DFT results

SnSiO$_4$ (Cmmm) by PBE0@PBE → theoretical E$_g$ 4.74 eV
B1 ytterbium(II) telluride by DFT-LDA → theoretical E$_g$ 0.00 eV [expt.: band gap = 1.8 eV (from the 4f states to the 5d bands, at an unstated temperature)]
GeSiO$_4$ (100) surface (Pmn2$_1$), 8.4-Å-thick slab by rev-vdW-DF2 → theoretical E$_g$ 1.16 eV
WSSe (P3m1) by PBE+D3(BJ) → theoretical E$_g$ 0.45 eV [expt.: WSSe (P3m1): optical gap = 1.89 eV (film, 1 layer, 4 K, reflectance contrast and photoluminescence)]